{"compound": "SrCaMnO₄", "space_group": "I4mm", "method": "TM", "largest spin moment on one atom [μB]": 2.568}
{"compound": "Sr₈Sn₄PO₁₅", "space_group": "Cmm2", "method": "DFT (LDA)", "remark": "doubtful: the moment doesn't fit the electron count, so bands are partly filled on this k-mesh", "largest spin moment on one atom [μB]": 0.226}
{"compound": "KGdPdO3", "space_group": "C2/m", "system": "(100) surface, 6.3 Å film", "method": "hybrid DFT (HSE06)", "largest spin moment on one atom [μB]": 6.931}
{"compound": "KRhF₆", "space_group": "R-3", "method": "hybrid DFT (HSE06)", "largest spin moment on one atom [μB]": 1.194}
{"compound": "Mo₂V₂S₅Se₃", "space_group": "Pm", "system": "Sb-for-vanadium substitution (Sb(V)) (next to 1 S and 5 Se), 1 in 4", "method": "HSE06+D3(BJ)", "largest spin moment on one atom [μB]": 1.259}
{"compound": "Fe₂P₂O₇", "space_group": "C2/m", "method": "DFT (PBEsol)", "largest spin moment on one atom [μB]": 3.482}
{"compound": "BaSrOsRhO₆", "space_group": "R3", "method": "LAK", "largest spin moment on one atom [μB]": 2.125}
{"compound": "rutile VO2", "space_group": "P42/mnm", "method": "hybrid DFT (HSE06)", "largest spin moment on one atom [μB]": 0.889}
{"compound": "SrCuMnTe₃(0 1 0)", "space_group": "P2₁/m", "system": "4.1 Å film", "method": "PBEsol+SOC", "largest spin moment on one atom [μB]": 3.876, "largest orbital moment on one atom, in size [μB]": 0.052}
{"compound": "NiC₂N₂S₂", "space_group": "C2/m", "experimental value": "ordered moment = 1.75 μB (for Ni, 1.5 K, neutron powder diffraction)", "method": "r2SCAN+rVV10", "largest spin moment on one atom [μB]": 1.490}
{"compound": "Ca₂NiTe₄O₁₀Cl₂", "space_group": "P-1", "method": "DFT (r2SCAN)", "largest spin moment on one atom [μB]": 1.618}
{"compound": "beta-BiFeO3", "space_group": "Pnma", "system": "(100) surface, 8.3 Å film", "method": "DFT (r2SCAN)", "remark": "not the ground state; doubtful: the result may have an error that comes from the set-up or the analysis", "largest spin moment on one atom [μB]": 4.047}